DFT results

crystal; space group; method; remark; result; experimental value
Ir3Al4; C2/m; PBEsol; -; "density 9.692 g/cm³; mean distance to the nearest neighbour 2.511 Å; lattice constant a 11.89 Å; lattice constant b 4.054 Å; lattice constant c 5.034 Å; β of the conventional cell 104.9 °"; -
hexagonal Sb; P6₃/mmc; PBE; -; volume 27.3 Å³ per atom; volume 25.11 Å³/atom (diffraction)
trigonal In₃NPAs; P3m1; SevenNet-l3i5 (machine-learned potential); -; lowest optical phonon at the zone centre (negative if imaginary) 30.21 cm⁻¹; -
WC-type TaC; P-6m2; LDA; -; lowest optical phonon at the zone centre (negative if imaginary) 512.6 cm⁻¹; -
cubic Sc₃AuN; Pm-3m; LDA; -; "density 7.204 g/cm³; mean distance to the nearest neighbour 2.330 Å; lattice constant a 4.304 Å; mean distance from the Au site to its 12 nearest neighbours 3.043 Å"; -
rhombohedral WReS₂Se₂; R3m; PBE+D3(BJ); -; energy of formation -0.48 eV per atom; -
Ba3Ti2SnO9; Cmm2; LAK; doubtful; hole mass (harmonic mean over directions) 1.211 m_e; -
rhombohedral Ti₂Pt₂GeSi; R3m; MACE-MPA-0 (machine-learned potential); without LO-TO splitting; top optical phonon 292 cm⁻¹; -
hexagonal WPI; P-6m2; optB88-vdW; -; density of states within about 0.2 eV of the Fermi level 0.771 states/eV per atom; -
Co9Cu5; P3m1; PBEsol; -; net moment 0.98 μB per atom; -
rhombohedral CrMoC₂; R-3m; PBEsol; -; "density 7.660 g/cm³; mean distance to the nearest neighbour 2.082 Å; lattice constant a 3.005 Å; lattice constant c 14.30 Å; mean distance from the Cr site to its 6 nearest neighbours 2.058 Å"; -
monoclinic W₂MoSi₆; C2/m; LDA; doubtful: it includes the strain energy of another functional's geometry; energy of formation -0.48 eV per atom; -